DFT results

With r2SCAN+SOC, we obtain for a neutral Pd vacancy in PdRu4Ti5 (P4/mmm) (40 atoms per supercell) a D(E) averaged from about 0.4 eV below to about 0.4 eV above EF of 0.510 states/eV per atom.
Calculations on the ZnLaPS (11-20) surface (R-3m) (6.5 Å thin film) with DFT (r2SCAN) yield a VBM depth below vacuum of 4.3 eV.
With hybrid DFT (HSE06), we obtain for K2O (P-3m1) a volume per atom of 31 Å3/atom. As measured, K2O (Fm-3m) has a volume of 22.22 Å³/atom (diffraction).
Calculations on AgPdCa4 (P4/mcc) with hybrid DFT (HSE06) yield a D(E) averaged from about 0.4 eV below to about 0.4 eV above EF of 0.600 states/eV per atom.
Calculations on the VTi2CN2 (001) surface (I4/mmm) (12.7 Å thin film) with SevenNet-0 (machine-learned potential) yield a surface energy σ of 1.2 J/m^2.
Calculations on the Co4Rh2Ir (100) surface (C2/m) (4.2 Å thin film) with DFT (LDA) yield a D(E) averaged from about 0.2 eV below to about 0.2 eV above EF of 1.493 states/eV per atom, a degree of spin polarisation around EF of -28.52 % and a maximum atom-resolved spin moment of 1.804 Bohr magnetons.
With DFT (r2SCAN), we obtain for the Ni3B (110) surface (I-4) (11.8 Å thin film) a D(E) averaged from about 0.2 eV below to about 0.2 eV above EF of 0.756 states/eV per atom.
With r2SCAN+D3(BJ)-ATM+SOC, we obtain for Hg6CdSeTe4S2 (Cm) (remark: doubtful: it includes the strain energy of another functional's geometry) a formation energy of -0.3 eV/atom.
Calculations on the MgRb2CsBr5 (100) surface (Immm) (10.5 Å thin film) with hybrid DFT (HSE06) yield a calculated direct band gap of 4.466 eV.
Calculations on a (100) slab of RhTiSi (approx. thickness 12 Å, Nb instead of the outermost Ti) with hybrid DFT (HSE06) yield a work function φ of 3.4 eV.
With DFT (r2SCAN), we obtain for a (100) film of CaZnGa3 (about 8 Å thick, with Mg for the outermost Ca) (remark: doubtful) a D(E) averaged from about 0.2 eV below to about 0.2 eV above EF of 0.327 states/eV per atom.
Calculations on the ZnSrBaP2 (110) surface (Cmc21) (8.2 Å thin film) with vdW-DF3-opt2 (remark: doubtful: it includes the strain energy of another functional's geometry) yield a surface energy σ of 0.9 J/m^2.
Calculations on the (010) surface of CaTi2WO8 (C2/m) (9.6 Å film) with DFT (PBEsol) yield a calculated bandgap energy of 1.9 eV.
Calculations on Nb2SiC (P63/mmc) with MS0 yield a D(E) averaged from about 0.4 eV below to about 0.4 eV above EF of 0.362 states/eV per atom.
Calculations on a substitutional C impurity at the N site (next to 1 Al and 3 Ga) in Al2Ga5InN8 (P-4m2) (1 of 16 replaced) with MGGAC yield a calculated widest gap in the density of states around EF of 2.295 eV and a calculated highest occupied to lowest unoccupied eigenvalue gap of 0.000 eV.
Calculations on the GaPdRhBa2 (101) surface (P4/nmm) (8.5 Å thin film) with HSE12 yield a work function φ of 2.7 eV.
Calculations on a substitutional Cu impurity at the Cr site in Cr2La2C3 (C2/m) (1 of 8 replaced) with DFT (r2SCAN) yield an a-axis length of 10.40 Å, a cell parameter along the b axis of 3.612 Å, a c lattice constant of 5.862 Å, an average bond length at the dopant site (4 nearest neighbors) of 2.092 Å and an atomic volume change ΔΩ/Ω0 of 0.373 %.
With hybrid DFT (HSE06), we obtain for a substitutional Cl impurity at the S site (next to 4 Cd) in HgCdS2 (P3m1) (1 of 16 replaced) a calculated widest gap in the density of states around EF of 0.807 eV and a calculated highest occupied to lowest unoccupied eigenvalue gap of 0.000 eV.
Calculations on TlVF2 (R-3m) with DFT (PBEsol) (remark: doubtful) yield a mean Fermi speed of 7.944 10⁵ m/s.
With DFT (PBEsol), we obtain for Cd2AgCu3Si2S4Te4 (C2) a mixing energy relative to Cu2CdSiS2Te2 and Ag2CdSiS2Te2 in the Fmm2 structure of 3.050 meV atom⁻¹.
With DFT (PBEsol), we obtain for IrCo6 (P-6m2) a D(E) averaged from about 0.4 eV below to about 0.4 eV above EF of 1.095 states/eV per atom, a degree of spin polarisation around EF of -26.69 % and a maximum atom-resolved spin moment of 1.676 Bohr magnetons.
Calculations on Sb substituting for Bi in LuBiO3 (Pnma) (12.5% Sb) with hybrid DFT (HSE06) yield an a-axis length of 6.156 Å, a cell parameter along the b axis of 8.276 Å, a c lattice constant of 5.666 Å, an average bond length at the dopant site (3 nearest neighbors) of 2.015 Å and an atomic volume change ΔΩ/Ω0 of -0.213 %.
With SevenNet-0 (machine-learned potential), we obtain for the CeSbTe (001) surface (P4/nmm) (9.0 Å thin film) a surface energy σ of 0.3 J/m^2.
With DFT (PBEsol), we obtain for a substitutional Rh impurity at the Pd site (site 1 of 7) in ZnPd14As (Amm2) (1 of 28 replaced) a substitution energy of 0.5 eV.